DFT results

Within HSE06@PBE, scheelite-type BaWO<sub>4</sub> is found to have a computed E<sub>g</sub>^dir of 6.509 eV. Within LDA, Ti<sub>2</sub>Ga [P6<sub>3</sub>/mmc] ((0001) in-plane biaxial strain of -1.5%) is found to have an electronic DOS in a window of about ±0.2 eV centered on the Fermi energy of 1.049 states/eV per atom, an E(ε) − E(0) of 6.854 meV/atom and an average in-plane stress (σ<sub>xx</sub> + σ<sub>yy</sub>)/2 (tensile > 0) of -5.175 GPa. AgAl [P-6m2] was studied in optB88-vdW, where its electronic DOS in a window of about ±0.2 eV centered on the Fermi energy equals 0.274 states/eV per atom and its average Fermi velocity equals 10.07 10⁵ m/s. Within PET-OMAD-S (machine-learned potential), Cd2STe [P-4m2] is found to have an atomic volume of 29.2 A^3/atom. B20 CoSi [P2<sub>1</sub>3] was studied in PBEsol, where its crystal density equals 6.849 g/cc, its average distance from each atom to its closest neighbor equals 2.297 angstrom, its a equals 4.386 angstrom and its average nearest-neighbor distance at the 4-coordinate Co site equals 2.310 angstrom. Experiment gives it a density of 6.5 g/cm³ (B20) and a = 4.447 Å (FeSi type (B20), X-ray diffraction). rocksalt RbF [Fm-3m] was studied in PBEsol, where its ν (Hill average) equals 0.287, its polycrystalline longitudinal elastic wave velocity v<sub>l</sub> equals 3.537 km s⁻¹, its polycrystalline transverse sound velocity equals 1.932 km s⁻¹ and its Debye temperature from elastic wave velocities equals 228.7 K. Experiment gives RbF (Fm-3m) a Poisson's ratio of 0.299 (NaCl structure, polycrystal, 298 K, Voigt-Reuss-Hill average of single-crystal constants, from single-crystal elastic constants), a longitudinal speed of sound of 3.416 km/s (rock salt, 295 K, Hill average of single-crystal constants, ultrasonic pulse), a transverse speed of sound of 1.828 km/s (rock salt, 295 K, Hill average of single-crystal constants, ultrasonic pulse) and a Debye temperature of 228 K. Within MS2, TiSiC<sub>2</sub> [P3m1] (+1.5% uniaxial deformation along [11-20]) (remark: doubtful: the k-points may have missed a band edge, or a crossing of bands) is found to have a harmonic average of the effective mass of holes over crystal directions of 0.420 mₑ. Within PET-OMAD-S (machine-learned potential), HgZnSSe [P3m1] is found to have a B<sub>0</sub> of 58 GPa. Within PBE+D3(BJ), cristobalite-type BAsO<sub>4</sub> ((001) in-plane biaxial strain of +0.5%) is found to have an E(ε) − E(0) of 0.040 meV/atom and an average in-plane stress (σ<sub>xx</sub> + σ<sub>yy</sub>)/2 (tensile > 0) of 0.320 GPa. Within GW (G₀W₀@PBE), BN [F-43m] is found to have a computed E<sub>g</sub>^dir of 11.07 eV. In experiments on BN (hexagonal (layered), P63/mmc), the smallest direct gap is 6.42 eV (film, 300 K, photocurrent excitation spectroscopy). Within PBE+D3, Cu<sub>2</sub>O [Pn-3m] (+1.5% uniaxial deformation along [001]) (remark: doubtful) is found to have a uniaxial stress σ (positive in tension) of 0.496 GPa. Within PBE, ScInN<sub>2</sub> [P3m1] (remark: without LO-TO splitting) is found to have a highest-frequency Γ mode without LO–TO splitting of 551 cm⁻¹.